Relaxed structures from a DFT study of Mo on Cd's site in CdSe (P63mc)

They can include metastable forms and reference structures, such as a clean host or a free molecule. Learned potentials proposed many of the starting structures, and made any amorphous part.

A periodic cell (Cd23MoSe24, charge +2, net moment 2 μB), relaxed in HSE06:
48
Lattice="8.6326 0 -7.0431 -4.3163 7.476 -7.0431 4.3163 7.476 7.0431" pbc="T T T"
Cd 2.119 8.685 -10.575
Se 4.292 4.979 -7.922
Se 2.148 8.732 -7.945
Se 6.465 8.718 -7.949
Mo 8.62 2.49 -7.053
Cd 4.27 2.536 -6.983
Cd 2.144 6.241 -7.023
Cd 6.404 6.244 -7.044
Cd 8.632 9.944 -7.02
Cd 4.313 9.972 -7.021
Cd 6.488 13.639 -7.036
Se 8.638 2.49 -4.616
Se 4.309 2.502 -4.353
Se 2.147 6.24 -4.377
Se 6.467 6.236 -4.421
Se 0.015 9.978 -4.41
Se 4.322 9.976 -4.387
Se 8.64 9.955 -4.374
Se 6.484 13.704 -4.414
Se -2.155 6.219 -4.35
Cd 0.019 4.952 -3.576
Cd 4.313 5.013 -3.528
Cd 8.616 5.047 -3.536
Cd -2.09 8.707 -3.534
Cd 2.171 8.731 -3.512
Cd 6.472 8.724 -3.517
Cd 8.62 12.444 -3.52
Cd 0.03 12.452 -3.509
Cd 4.328 12.464 -3.512
Se 4.321 4.993 -0.886
Se 8.632 4.986 -0.906
Se 2.14 8.682 -0.868
Se 6.507 8.71 -0.872
Se 0.004 12.439 -0.87
Se 4.298 12.488 -0.867
Se 1.98 1.337 -0.793
Se 0.004 4.786 -0.805
Se 10.941 8.819 -0.803
Cd 4.319 9.962 -0.059
Cd 4.355 2.541 0.012
Cd 6.477 6.228 0.027
Cd 2.224 6.233 0.062
Cd 2.133 13.639 0.064
Se 4.321 9.964 2.607
Se 2.175 6.226 2.689
Se 6.486 6.238 2.671
Cd 2.18 8.741 3.465
Cd 6.45 8.726 3.475

A periodic cell (Cd23MoSe24, charge +1, net moment 3 μB), relaxed in HSE06:
48
Lattice="8.6326 0 -7.0431 -4.3163 7.476 -7.0431 4.3163 7.476 7.0431" pbc="T T T"
Se 2.155 8.728 -7.955
Se 6.438 8.778 -7.979
Se 4.292 4.979 -7.918
Cd 6.498 13.685 -7.062
Cd 4.332 2.512 -7.003
Cd 2.147 6.239 -7.025
Cd 6.365 6.325 -7.035
Cd 8.622 9.935 -7.021
Cd 4.295 9.997 -7.024
Se 8.627 2.533 -4.618
Se 4.313 2.501 -4.361
Se -2.154 6.219 -4.352
Se 2.132 6.238 -4.375
Se 6.452 6.254 -4.403
Se 8.647 9.95 -4.37
Se 0.004 9.965 -4.423
Se 4.316 9.973 -4.389
Se 6.488 13.712 -4.423
Cd 6.475 1.239 -3.553
Cd -2.161 8.736 -3.577
Cd 0.004 4.975 -3.48
Cd 4.305 5.011 -3.52
Cd 8.607 5.014 -3.545
Cd 2.159 8.729 -3.51
Cd 6.471 8.735 -3.498
Cd 0.018 12.441 -3.515
Cd 8.622 12.448 -3.519
Cd 4.334 12.466 -3.524
Se 4.284 4.971 -0.874
Se 8.635 5.004 -0.906
Se 2.15 8.692 -0.862
Se 6.525 8.702 -0.855
Se 0.003 12.421 -0.873
Se 4.342 12.432 -0.882
Se 2.082 1.146 -0.824
Se -0.093 4.959 -0.762
Se 10.948 8.807 -0.796
Mo 0.086 2.53 -0.087
Cd 4.311 2.48 -0.019
Cd 6.457 6.205 0.004
Cd 4.338 9.936 -0.022
Cd 2.166 6.231 0.062
Cd 2.176 13.566 0.055
Se 6.481 6.215 2.65
Se 4.341 9.98 2.643
Se 2.169 6.241 2.701
Cd 2.194 8.746 3.525
Cd 6.475 8.694 3.506

A periodic cell (Cd23MoSe24, net moment 4 μB), relaxed in HSE06:
48
Lattice="8.6326 0 -7.0431 -4.3163 7.476 -7.0431 4.3163 7.476 7.0431" pbc="T T T"
Cd 4.313 5.012 -10.56
Se 2.152 8.731 -7.957
Se 4.27 4.981 -7.913
Se 6.451 8.731 -7.904
Cd 8.624 9.962 -7.054
Mo 8.59 2.453 -7.006
Cd 2.128 6.247 -7.027
Cd 6.397 6.254 -7.019
Cd -0.033 9.92 -7.047
Cd 4.292 9.987 -7.036
Se 4.335 2.479 -4.397
Se 8.774 2.575 -4.419
Se -2.141 6.227 -4.374
Se 2.135 6.228 -4.373
Se 6.466 6.231 -4.375
Se 0.05 9.968 -4.399
Se 4.327 9.986 -4.389
Se 8.619 10 -4.412
Se 6.502 13.764 -4.431
Cd 6.57 1.316 -3.578
Cd 2.174 1.237 -3.46
Cd -0.012 4.96 -3.464
Cd 4.306 4.975 -3.525
Cd 8.645 5.036 -3.473
Cd -2.086 8.718 -3.496
Cd 2.192 8.721 -3.491
Cd 6.482 8.726 -3.523
Cd 0.024 12.46 -3.526
Cd 4.353 12.495 -3.544
Se 10.826 8.773 -0.991
Se 4.27 4.947 -0.874
Se 6.487 8.699 -0.879
Se 4.329 12.426 -0.894
Se -0.006 12.45 -0.883
Se 2.087 1.175 -0.802
Se -0.126 4.912 -0.801
Se 8.626 5.017 -0.839
Se 2.147 8.674 -0.846
Cd 2.082 6.156 -0.001
Cd 6.422 6.211 0.005
Cd 10.81 6.289 -0.043
Cd 4.327 9.936 -0.006
Cd 8.649 9.955 -0.011
Cd 2.178 13.626 0.022
Se 2.175 6.225 2.638
Se 4.358 9.971 2.639
Se 6.488 6.242 2.65
Cd 2.159 8.737 3.406

A periodic cell (Cd23MoSe24, charge +4), relaxed in HSE06:
48
Lattice="8.6326 0 -7.0431 -4.3163 7.476 -7.0431 4.3163 7.476 7.0431" pbc="T T T"
Cd 2.006 8.612 -10.52
Se 4.303 4.975 -7.943
Se 2.167 8.708 -7.936
Se 6.471 8.758 -7.939
Mo 8.627 2.491 -7.042
Cd 4.15 2.586 -6.96
Cd 2.163 6.227 -7
Cd 6.295 6.332 -7.011
Cd 4.308 9.973 -7.012
Cd 8.635 9.965 -6.995
Cd 0.168 10.078 -6.994
Cd 6.465 13.514 -7.008
Se 8.646 2.481 -4.712
Se 4.324 2.531 -4.357
Se 6.46 6.242 -4.427
Se 2.162 6.261 -4.364
Se 0.021 9.987 -4.411
Se 4.316 9.978 -4.395
Se 8.611 9.957 -4.359
Se 6.485 13.699 -4.422
Se -2.178 6.222 -4.346
Cd 0.028 4.966 -3.729
Cd 4.314 5.037 -3.525
Cd 8.6 5.161 -3.487
Cd -1.976 8.656 -3.479
Cd 2.181 8.747 -3.505
Cd 6.444 8.73 -3.513
Cd 0.055 12.446 -3.501
Cd 4.343 12.441 -3.503
Cd 8.605 12.435 -3.526
Se 4.314 4.996 -0.899
Se 8.599 4.977 -0.9
Se 2.121 8.706 -0.869
Se 6.491 8.686 -0.875
Se 0.003 12.452 -0.879
Se 4.337 12.48 -0.867
Se 1.893 1.395 -0.772
Se 0 4.685 -0.777
Se 11.033 8.871 -0.76
Cd 4.316 9.955 -0.071
Cd 6.464 6.226 0.047
Cd 2.321 6.312 0.098
Cd 2.16 13.501 0.096
Se 4.313 9.954 2.605
Se 2.187 6.192 2.699
Se 6.504 6.21 2.684
Cd 2.15 8.723 3.327
Cd 6.469 8.71 3.312

A periodic cell (Cd23MoSe24, charge -2), relaxed in HSE06:
48
Lattice="8.6326 0 -7.0431 -4.3163 7.476 -7.0431 4.3163 7.476 7.0431" pbc="T T T"
Cd 6.419 8.784 -10.603
Cd 4.321 4.994 -10.542
Se 6.452 8.724 -7.953
Se 4.302 4.969 -7.898
Se 2.156 8.727 -7.946
Cd 6.477 6.229 -7.058
Cd -0.015 9.943 -7.054
Cd 4.343 2.469 -7.021
Cd -2.159 6.22 -7.021
Cd 2.143 6.235 -7.046
Cd 4.31 9.981 -7.021
Cd 8.61 9.952 -7.032
Se 8.613 2.489 -4.645
Se 4.312 2.498 -4.372
Se 2.153 6.238 -4.393
Se 6.484 6.232 -4.404
Se -2.153 6.252 -4.37
Se 0.003 9.976 -4.403
Se 4.321 9.968 -4.376
Se 8.65 9.973 -4.379
Se 6.486 13.711 -4.398
Cd 6.512 1.272 -3.557
Cd 2.157 1.244 -3.495
Cd 8.632 4.916 -3.546
Cd -0.001 4.994 -3.492
Cd 4.325 5.004 -3.512
Cd 2.152 8.727 -3.503
Cd 6.489 8.717 -3.51
Cd 10.818 8.749 -3.474
Cd 0.009 12.461 -3.506
Cd 4.33 12.471 -3.514
Se 4.276 4.971 -0.862
Se 8.642 4.99 -0.893
Se 2.138 8.685 -0.857
Se 6.501 8.693 -0.863
Se -0.001 12.449 -0.861
Se 4.305 12.442 -0.869
Se 2.058 1.274 -0.837
Se -0.007 4.857 -0.836
Se 10.928 8.811 -0.819
Mo 0.034 2.498 -0.095
Cd 6.457 6.188 0.001
Cd 10.794 6.267 -0.013
Cd 4.32 9.936 -0.012
Cd 2.116 6.205 0.058
Se 4.334 9.984 2.637
Se 2.159 6.248 2.703
Se 6.482 6.232 2.654

A periodic cell (Cd23MoSe24, charge -2, net moment 4 μB), relaxed in HSE06:
48
Lattice="8.6326 0 -7.0431 -4.3163 7.476 -7.0431 4.3163 7.476 7.0431" pbc="T T T"
Cd 4.326 5.004 -10.558
Cd 6.441 8.762 -10.562
Se 4.314 4.963 -7.913
Se 2.168 8.71 -7.914
Se 6.471 8.723 -7.911
Cd 2.153 6.217 -7.052
Cd 6.493 6.213 -7.067
Cd -2.158 6.242 -7.049
Cd -0.007 9.941 -7.05
Cd 4.314 9.964 -7.025
Cd 8.622 9.974 -7.037
Se 8.63 2.484 -4.456
Se 4.332 2.502 -4.399
Se 2.177 6.243 -4.407
Se 6.501 6.222 -4.409
Se -2.156 6.255 -4.4
Se 0 9.976 -4.392
Se 4.328 9.969 -4.378
Se 8.644 9.982 -4.391
Se 6.479 13.717 -4.401
Cd 2.181 1.256 -3.493
Cd 6.511 1.27 -3.523
Cd 8.643 4.926 -3.526
Cd 0.005 5.015 -3.515
Cd 4.336 4.994 -3.516
Cd 2.154 8.73 -3.506
Cd 6.495 8.71 -3.518
Cd 10.796 8.729 -3.478
Cd 4.33 12.473 -3.512
Se 2.184 1.227 -0.88
Se -0.007 4.991 -0.897
Se 4.286 4.972 -0.868
Se 8.613 4.968 -0.873
Se 2.146 8.719 -0.86
Se 6.447 8.695 -0.872
Se 10.771 8.725 -0.862
Se 4.312 12.434 -0.865
Se -0.015 12.47 -0.866
Mo 0.027 2.486 -0.069
Cd 2.111 6.213 0.018
Cd 6.45 6.199 0.005
Cd 10.762 6.258 -0.016
Cd 4.306 9.947 0.028
Cd 8.622 9.931 -0.002
Se 2.155 6.238 2.662
Se 6.481 6.237 2.652
Se 4.325 9.978 2.669
Cd 4.321 4.993 3.531

A periodic cell (Cd23MoSe24, charge -1, net moment 1 μB), relaxed in HSE06:
48
Lattice="8.6326 0 -7.0431 -4.3163 7.476 -7.0431 4.3163 7.476 7.0431" pbc="T T T"
Cd 4.314 4.998 -10.562
Cd 6.433 8.764 -10.607
Se 6.455 8.723 -7.952
Se 4.291 4.975 -7.914
Se 2.156 8.732 -7.948
Cd 6.455 6.229 -7.062
Cd -0.015 9.948 -7.052
Cd 4.343 2.477 -7.028
Cd -2.165 6.243 -7.025
Cd 2.14 6.242 -7.041
Cd 4.31 9.979 -7.029
Cd 8.618 9.955 -7.041
Se 8.627 2.514 -4.598
Se 4.317 2.498 -4.38
Se -2.148 6.242 -4.374
Se 2.15 6.241 -4.391
Se 6.468 6.24 -4.408
Se 0.006 9.973 -4.401
Se 4.32 9.977 -4.383
Se 8.646 9.973 -4.39
Se 6.486 13.724 -4.417
Cd 6.519 1.28 -3.56
Cd 8.628 4.964 -3.552
Cd 2.162 1.246 -3.493
Cd 0.005 4.987 -3.48
Cd 4.314 4.997 -3.515
Cd 2.157 8.729 -3.501
Cd 6.485 8.726 -3.516
Cd 0.015 12.458 -3.512
Cd 4.336 12.482 -3.525
Se 4.288 4.975 -0.866
Se 8.636 4.99 -0.899
Se 2.15 8.694 -0.857
Se 6.497 8.705 -0.871
Se 0.004 12.451 -0.867
Se 4.299 12.465 -0.879
Se 2.053 1.299 -0.834
Se -0.009 4.874 -0.823
Se 10.906 8.801 -0.837
Mo 0.008 2.5 -0.07
Cd 2.131 6.207 0.046
Cd 6.458 6.204 -0.003
Cd 10.795 6.261 -0.031
Cd 4.326 9.958 -0.019
Se 6.481 6.237 2.648
Se 4.341 9.987 2.63
Se 2.169 6.253 2.689
Cd 2.189 8.758 3.543

A periodic cell (Cd23MoSe24, charge -1, net moment 5 μB), relaxed in HSE06:
48
Lattice="8.6326 0 -7.0431 -4.3163 7.476 -7.0431 4.3163 7.476 7.0431" pbc="T T T"
Cd 4.323 5.008 -10.569
Cd 6.448 8.755 -10.561
Se 4.312 4.971 -7.922
Se 2.163 8.715 -7.911
Se 6.473 8.726 -7.908
Cd 2.154 6.223 -7.052
Cd 6.492 6.213 -7.071
Cd -2.16 6.263 -7.057
Cd -0.012 9.945 -7.054
Cd 4.314 9.967 -7.039
Cd 8.625 9.975 -7.048
Se 4.333 2.503 -4.407
Se 8.636 2.498 -4.416
Se 2.176 6.244 -4.406
Se 6.494 6.23 -4.41
Se -2.154 6.253 -4.407
Se 0.003 9.976 -4.393
Se 4.326 9.979 -4.387
Se 8.64 9.987 -4.401
Se 6.478 13.727 -4.409
Cd 2.183 1.259 -3.493
Cd 6.513 1.277 -3.523
Cd 0.004 5.015 -3.506
Cd 4.334 4.991 -3.521
Cd 8.644 4.95 -3.525
Cd 2.159 8.733 -3.512
Cd 6.492 8.718 -3.526
Cd 10.797 8.733 -3.496
Cd 4.331 12.483 -3.523
Se 2.171 1.247 -0.882
Se -0.006 4.994 -0.893
Se 4.294 4.978 -0.872
Se 8.612 4.977 -0.869
Se 2.154 8.728 -0.866
Se 6.446 8.71 -0.879
Se 10.761 8.721 -0.883
Se 4.311 12.45 -0.874
Se -0.009 12.474 -0.872
Mo -0.001 2.485 -0.033
Cd 2.116 6.216 0.002
Cd 6.453 6.215 -0.002
Cd 10.767 6.261 -0.027
Cd 8.63 9.939 -0.012
Cd 4.309 9.965 0.022
Se 2.16 6.241 2.646
Se 6.477 6.242 2.646
Se 4.328 9.983 2.662
Cd 4.319 4.992 3.525

A periodic cell (Cd23MoSe24, charge +4), relaxed in DD-RSH-CAM:
48
Lattice="8.6326 0 -7.0431 -4.3163 7.476 -7.0431 4.3163 7.476 7.0431" pbc="T T T"
Cd 2.013 8.615 -10.522
Se 4.306 4.974 -7.943
Se 2.169 8.708 -7.936
Se 6.47 8.76 -7.939
Mo 8.629 2.491 -7.041
Cd 4.156 2.583 -6.961
Cd 2.166 6.228 -6.999
Cd 6.302 6.33 -7.016
Cd 4.308 9.974 -7.008
Cd 8.634 9.968 -6.995
Cd 0.163 10.074 -6.999
Cd 6.465 13.52 -7.012
Se 8.644 2.481 -4.722
Se 4.326 2.531 -4.355
Se 6.462 6.24 -4.431
Se 2.16 6.262 -4.362
Se 0.017 9.985 -4.416
Se 4.315 9.977 -4.391
Se 8.611 9.955 -4.357
Se 6.485 13.702 -4.426
Se -2.179 6.223 -4.344
Cd 0.026 4.965 -3.723
Cd 4.314 5.038 -3.526
Cd 8.598 5.153 -3.489
Cd -1.983 8.66 -3.481
Cd 2.178 8.748 -3.505
Cd 6.444 8.727 -3.512
Cd 0.055 12.444 -3.502
Cd 4.344 12.442 -3.502
Cd 8.603 12.435 -3.528
Se 4.312 4.996 -0.9
Se 8.599 4.976 -0.9
Se 2.119 8.706 -0.867
Se 6.494 8.685 -0.873
Se 0.004 12.456 -0.879
Se 4.338 12.483 -0.865
Se 1.885 1.399 -0.77
Se 0 4.675 -0.774
Se 11.044 8.877 -0.757
Cd 4.316 9.956 -0.072
Cd 6.463 6.224 0.048
Cd 2.316 6.309 0.097
Cd 2.161 13.51 0.095
Se 4.312 9.953 2.606
Se 2.185 6.189 2.7
Se 6.504 6.211 2.686
Cd 2.15 8.721 3.332
Cd 6.469 8.71 3.317

A periodic cell (Cd23MoSe24, charge +3, net moment 1 μB), relaxed in DD-RSH-CAM with forces of up to 0.15 eV/Å left:
48
Lattice="8.6326 0 -7.0431 -4.3163 7.476 -7.0431 4.3163 7.476 7.0431" pbc="T T T"
Cd 2.1 8.656 -10.567
Se 2.151 8.725 -7.953
Se 4.301 4.973 -7.932
Se 6.459 8.731 -7.939
Mo 8.624 2.489 -7.048
Cd 4.228 2.557 -6.962
Cd 2.154 6.239 -7.016
Cd 6.363 6.272 -7.026
Cd 4.303 9.976 -7.018
Cd 8.625 9.954 -7.004
Cd 6.476 13.586 -7.022
Se 8.65 2.484 -4.682
Se 2.154 6.248 -4.374
Se 6.469 6.235 -4.421
Se 8.634 9.95 -4.363
Se 0.012 9.981 -4.428
Se 4.32 9.976 -4.393
Se 6.481 13.699 -4.42
Se 4.323 2.511 -4.339
Se -2.16 6.218 -4.344
Cd 0.033 4.952 -3.631
Cd 4.316 5.025 -3.527
Cd 8.616 5.086 -3.523
Cd -2.025 8.679 -3.499
Cd 2.173 8.738 -3.517
Cd 6.46 8.726 -3.515
Cd 0.034 12.447 -3.508
Cd 8.613 12.437 -3.526
Cd 4.333 12.45 -3.503
Se 4.319 5.004 -0.892
Se 8.618 4.988 -0.909
Se 2.121 8.695 -0.874
Se 6.51 8.704 -0.87
Se -0.003 12.447 -0.876
Se 4.312 12.489 -0.862
Se -0.037 4.719 -0.787
Se 10.999 8.878 -0.801
Se 1.924 1.351 -0.742
Cd 4.318 9.959 -0.068
Cd 4.397 2.57 0.009
Cd 6.473 6.235 0.041
Cd 2.264 6.273 0.07
Cd 2.139 13.589 0.075
Se 4.317 9.957 2.604
Se 2.177 6.212 2.685
Se 6.492 6.229 2.687
Cd 2.173 8.73 3.426
Cd 6.46 8.724 3.408

A periodic cell (Cd23MoSe24, charge +2, net moment 2 μB), relaxed in DD-RSH-CAM with forces of up to 0.15 eV/Å left:
48
Lattice="8.6326 0 -7.0431 -4.3163 7.476 -7.0431 4.3163 7.476 7.0431" pbc="T T T"
Cd 2.122 8.686 -10.577
Se 6.464 8.717 -7.951
Se 4.293 4.979 -7.921
Se 2.148 8.733 -7.947
Mo 8.621 2.49 -7.053
Cd 4.273 2.536 -6.983
Cd 2.145 6.241 -7.023
Cd 6.406 6.242 -7.046
Cd 8.63 9.945 -7.02
Cd 4.313 9.972 -7.021
Cd 6.488 13.642 -7.038
Se 8.637 2.491 -4.624
Se 4.31 2.501 -4.352
Se 2.146 6.24 -4.376
Se 6.468 6.235 -4.423
Se 0.014 9.978 -4.412
Se 4.322 9.976 -4.386
Se 8.64 9.954 -4.374
Se 6.484 13.704 -4.415
Se -2.154 6.219 -4.348
Cd 0.018 4.952 -3.574
Cd 4.313 5.013 -3.528
Cd 8.615 5.043 -3.539
Cd -2.092 8.709 -3.537
Cd 2.17 8.731 -3.512
Cd 6.472 8.723 -3.517
Cd 8.619 12.444 -3.521
Cd 0.03 12.452 -3.509
Cd 4.328 12.464 -3.511
Se 4.321 4.992 -0.886
Se 8.633 4.986 -0.908
Se 2.138 8.681 -0.866
Se 6.51 8.71 -0.87
Se 0.004 12.441 -0.87
Se 4.297 12.49 -0.866
Se 1.974 1.339 -0.791
Se 0.004 4.779 -0.802
Se 10.948 8.823 -0.8
Cd 4.319 9.962 -0.06
Cd 4.353 2.54 0.01
Cd 6.478 6.227 0.026
Cd 2.222 6.23 0.062
Cd 2.132 13.643 0.064
Se 4.321 9.964 2.606
Se 2.174 6.226 2.691
Se 6.486 6.239 2.672
Cd 2.181 8.741 3.468
Cd 6.449 8.726 3.477

A periodic cell (Cd23MoSe24, charge +1, net moment 3 μB), relaxed in DD-RSH-CAM:
48
Lattice="8.6326 0 -7.0431 -4.3163 7.476 -7.0431 4.3163 7.476 7.0431" pbc="T T T"
Se 2.156 8.73 -7.963
Se 6.433 8.773 -7.982
Se 4.282 4.981 -7.916
Cd 6.503 13.693 -7.063
Cd 4.344 2.514 -7.002
Cd 2.139 6.242 -7.026
Cd 6.349 6.326 -7.029
Cd 8.619 9.93 -7.023
Cd 4.293 10.001 -7.028
Se 8.637 2.533 -4.634
Se 4.312 2.5 -4.361
Se -2.153 6.215 -4.352
Se 2.133 6.239 -4.375
Se 6.447 6.256 -4.397
Se 0.005 9.966 -4.426
Se 4.318 9.971 -4.389
Se 8.65 9.951 -4.372
Se 6.487 13.712 -4.422
Cd 6.483 1.243 -3.567
Cd 8.61 5.015 -3.562
Cd -2.159 8.735 -3.588
Cd 0.005 4.981 -3.47
Cd 4.3 5.008 -3.516
Cd 2.158 8.73 -3.507
Cd 6.475 8.737 -3.494
Cd 0.019 12.442 -3.516
Cd 8.622 12.449 -3.519
Cd 4.333 12.467 -3.525
Se 4.277 4.964 -0.868
Se 8.638 5.009 -0.916
Se 2.154 8.693 -0.857
Se 0 12.416 -0.873
Se 4.338 12.424 -0.88
Se 2.081 1.129 -0.815
Se -0.109 4.97 -0.759
Se 6.528 8.706 -0.849
Se 10.963 8.814 -0.796
Mo 0.099 2.541 -0.101
Cd 4.304 2.469 -0.023
Cd 6.455 6.202 -0.001
Cd 4.341 9.933 -0.005
Cd 2.157 6.226 0.058
Cd 2.172 13.553 0.061
Se 6.481 6.218 2.646
Se 2.173 6.244 2.696
Se 4.345 9.983 2.665
Cd 2.196 8.747 3.531
Cd 6.478 8.694 3.518

A periodic cell (Cd23MoSe24, net moment 4 μB), relaxed in DD-RSH-CAM:
48
Lattice="8.6326 0 -7.0431 -4.3163 7.476 -7.0431 4.3163 7.476 7.0431" pbc="T T T"
Cd 4.312 5.012 -10.56
Se 2.153 8.731 -7.956
Se 4.268 4.981 -7.912
Se 6.451 8.732 -7.904
Cd 8.624 9.962 -7.055
Mo 8.589 2.454 -7.006
Cd 2.128 6.248 -7.027
Cd 6.393 6.256 -7.018
Cd -0.033 9.919 -7.048
Cd 4.292 9.987 -7.036
Se 4.336 2.478 -4.397
Se 8.776 2.578 -4.409
Se -2.14 6.226 -4.373
Se 2.134 6.228 -4.373
Se 6.465 6.231 -4.373
Se 0.051 9.968 -4.399
Se 4.327 9.986 -4.389
Se 8.618 10 -4.413
Se 6.502 13.765 -4.431
Cd 6.572 1.317 -3.576
Cd 2.175 1.237 -3.46
Cd -0.012 4.959 -3.463
Cd 4.305 4.974 -3.525
Cd 8.645 5.039 -3.471
Cd -2.085 8.718 -3.496
Cd 2.192 8.72 -3.49
Cd 6.482 8.726 -3.523
Cd 0.024 12.46 -3.526
Cd 4.353 12.495 -3.545
Se 10.82 8.769 -0.998
Se 4.27 4.947 -0.873
Se 6.487 8.7 -0.879
Se -0.007 12.45 -0.882
Se 4.331 12.425 -0.895
Se 2.094 1.166 -0.804
Se -0.129 4.922 -0.801
Se 8.625 5.016 -0.837
Se 2.147 8.674 -0.845
Cd 2.082 6.156 -0.002
Cd 6.422 6.212 0.005
Cd 10.81 6.289 -0.043
Cd 4.327 9.936 -0.007
Cd 8.649 9.954 -0.011
Cd 2.179 13.621 0.023
Se 2.176 6.225 2.637
Se 4.36 9.971 2.638
Se 6.488 6.242 2.65
Cd 2.159 8.738 3.402

A periodic cell (Cd23MoSe24, charge -2), relaxed in DD-RSH-CAM:
48
Lattice="8.6326 0 -7.0431 -4.3163 7.476 -7.0431 4.3163 7.476 7.0431" pbc="T T T"
Cd 6.424 8.781 -10.603
Cd 4.321 4.993 -10.542
Se 6.452 8.722 -7.953
Se 4.302 4.969 -7.896
Se 2.156 8.728 -7.947
Cd 6.479 6.226 -7.059
Cd -0.017 9.943 -7.055
Cd 4.344 2.47 -7.021
Cd -2.16 6.224 -7.022
Cd 2.142 6.235 -7.046
Cd 4.31 9.981 -7.021
Cd 8.61 9.951 -7.032
Se 8.617 2.488 -4.628
Se 4.311 2.498 -4.372
Se 2.153 6.239 -4.394
Se 6.484 6.233 -4.405
Se -2.153 6.251 -4.371
Se 0.003 9.976 -4.404
Se 4.322 9.968 -4.375
Se 8.651 9.973 -4.379
Se 6.487 13.711 -4.4
Cd 6.51 1.271 -3.557
Cd 2.156 1.244 -3.495
Cd 8.63 4.92 -3.547
Cd 0 4.994 -3.494
Cd 4.324 5.004 -3.512
Cd 2.152 8.727 -3.503
Cd 6.489 8.718 -3.51
Cd 0.01 12.461 -3.506
Cd 4.33 12.472 -3.514
Se 4.275 4.971 -0.861
Se 8.642 4.99 -0.895
Se 2.137 8.684 -0.857
Se 6.502 8.694 -0.863
Se -0.001 12.448 -0.859
Se 4.304 12.443 -0.869
Se 2.06 1.276 -0.839
Se -0.005 4.861 -0.842
Se 10.921 8.807 -0.824
Mo 0.031 2.498 -0.084
Cd 6.457 6.188 0.001
Cd 10.794 6.267 -0.014
Cd 4.32 9.936 -0.012
Cd 2.115 6.204 0.058
Se 4.334 9.984 2.636
Se 2.159 6.248 2.703
Se 6.482 6.233 2.654
Cd 2.186 8.749 3.566

A periodic cell (Cd23MoSe24, charge -2, net moment 4 μB), relaxed in DD-RSH-CAM:
48
Lattice="8.6326 0 -7.0431 -4.3163 7.476 -7.0431 4.3163 7.476 7.0431" pbc="T T T"
Cd 4.327 5.003 -10.559
Cd 6.444 8.759 -10.564
Se 4.311 4.965 -7.914
Se 2.165 8.71 -7.912
Se 6.468 8.724 -7.91
Cd 2.151 6.217 -7.051
Cd 6.489 6.215 -7.064
Cd -0.014 9.94 -7.052
Cd -2.158 6.238 -7.049
Cd 4.312 9.963 -7.027
Cd 8.622 9.97 -7.038
Se 4.331 2.503 -4.401
Se 8.631 2.491 -4.432
Se 2.176 6.242 -4.406
Se 6.498 6.226 -4.406
Se -2.154 6.253 -4.401
Se 0.001 9.975 -4.393
Se 4.327 9.97 -4.378
Se 8.645 9.982 -4.392
Se 6.48 13.717 -4.4
Cd 2.181 1.254 -3.497
Cd 6.509 1.27 -3.523
Cd 8.642 4.935 -3.522
Cd 0.006 5.012 -3.512
Cd 4.334 4.993 -3.517
Cd 2.154 8.73 -3.507
Cd 6.496 8.713 -3.517
Cd 10.798 8.729 -3.48
Cd 4.33 12.474 -3.514
Se 2.19 1.213 -0.888
Se -0.012 5.005 -0.897
Se 4.286 4.971 -0.869
Se 8.614 4.97 -0.868
Se 2.148 8.718 -0.861
Se 6.449 8.698 -0.871
Se 10.768 8.719 -0.869
Se 4.313 12.431 -0.867
Se -0.014 12.466 -0.867
Mo 0.03 2.489 -0.058
Cd 2.112 6.211 0.016
Cd 6.449 6.201 0.003
Cd 10.766 6.258 -0.016
Cd 4.307 9.946 0.028
Cd 8.629 9.933 -0.004
Se 6.48 6.235 2.649
Se 2.157 6.238 2.66
Se 4.326 9.978 2.667
Cd 4.32 4.992 3.53

A periodic cell (Cd23MoSe24, charge -1, net moment 1 μB), relaxed in DD-RSH-CAM:
48
Lattice="8.6326 0 -7.0431 -4.3163 7.476 -7.0431 4.3163 7.476 7.0431" pbc="T T T"
Cd 4.313 4.998 -10.561
Cd 6.444 8.758 -10.597
Se 4.291 4.976 -7.912
Se 2.154 8.732 -7.947
Se 6.457 8.722 -7.945
Cd 6.458 6.228 -7.061
Cd -0.019 9.947 -7.052
Cd 4.341 2.479 -7.028
Cd -2.163 6.243 -7.027
Cd 2.139 6.242 -7.041
Cd 4.309 9.977 -7.029
Cd 8.619 9.955 -7.041
Se 8.644 2.506 -4.573
Se 4.317 2.495 -4.379
Se -2.151 6.242 -4.377
Se 2.153 6.243 -4.392
Se 6.468 6.239 -4.408
Se 0.008 9.973 -4.401
Se 4.32 9.977 -4.383
Se 8.644 9.976 -4.391
Se 6.486 13.725 -4.417
Cd 6.523 1.28 -3.559
Cd 8.628 4.963 -3.552
Cd 2.16 1.247 -3.491
Cd 0.005 4.991 -3.493
Cd 4.315 4.996 -3.514
Cd 2.158 8.729 -3.501
Cd 6.485 8.725 -3.518
Cd 0.015 12.459 -3.511
Cd 4.336 12.481 -3.526
Se 4.29 4.976 -0.864
Se 8.634 4.988 -0.899
Se 2.151 8.696 -0.856
Se 6.499 8.706 -0.871
Se 10.883 8.781 -0.855
Se 0.005 12.451 -0.864
Se 4.3 12.464 -0.879
Se 2.051 1.295 -0.832
Se -0.005 4.898 -0.845
Mo -0.005 2.51 -0.059
Cd 2.132 6.21 0.045
Cd 6.46 6.206 -0.002
Cd 10.793 6.253 -0.03
Cd 4.327 9.958 -0.018
Se 6.482 6.238 2.65
Se 4.342 9.988 2.63
Se 2.169 6.25 2.689
Cd 2.185 8.756 3.531
